DFT results

## Mg2SeS in Pnma, gap: HSE06, wavelength: 589, thickness: 500
r2SCAN results
theoretical E_P at the smallest direct gap: 3.14 eV

## Y₂ScSiC in #63
r2SCAN results
magnetic moment: 0.00 μB per atom

## LaNb₄C₄ (lanthanum niobium carbide) in #87
r2SCAN results
mean atomic volume: 14.3 Å³ per atom

## CrSeS in #74, (001) surface plane
r2SCAN results
surface energy γ: 0.29 J/m^2

## Sn₂WO₅ (tin tungsten oxide) in #12
PBEsol results
magnetic moment: 0.00 μB per atom

## CaCo₂P₂ (calcium cobalt phosphide) in #139
r2SCAN results
density: 5.20 g/cc
formation energy ΔE_cp relative to the most competing phases: -42 meV per atom
E_coh per atom: 4.52 eV per atom
Fermi-level density of states: 0.44 per eV per atom

## Ca₈Hf₃GeO₁₆ in #11, ion: Mn2+
a hybrid's calculation of manganese's light (HSE06 ΔSCF on r²SCAN+U's structure, scaled to measurement) results
emission energy E_em of Mn²⁺: 1.8 eV

## intermetallic Pd₂Hg₂Al in #139, (001) surface plane
r2SCAN results
work function: 4.37 eV

## BaLa₃SbTe₃ in #160
r²SCAN+rVV10 results
ΔH_f: -1.84 eV per atom

## Sn5V6O24 in R3
HSE06 results
theoretical minimum direct energy gap: 4.02 eV
theoretical E_g (with SOC): 3.93 eV

## Sn(SeO₄)₂ in #147
G₀W₀@r²SCAN results
theoretical E_g^G₀W₀: 5.10 eV

## CaMgCdAs₂ (calcium magnesium cadmium arsenide) in #156
r2SCAN results
ΔH_f: -0.95 eV per atom

## K₃O (potassium oxide) in #193
r²SCAN+rVV10 results
bulk elastic modulus: 4 GPa

## Cu2Ge2Se3 in I213
r²SCAN+rVV10 results
magnetic moment: 0.00 μB per atom

## V₅S₈ (vanadium sulfide) in #12
r2SCAN results
maximum local moment m_max: 1.77 μB
magnetization: 0.00 T
energy of the lowest non-ferromagnetic order relative to the ferromagnetic state: -3 meV per magnetic atom
experimental value: ordered moment = 1.5 μB (for V, neutron diffraction)

## intermetallic IrCuZn₆ in #123
r2SCAN results
magnetic moment: 0.00 μB per atom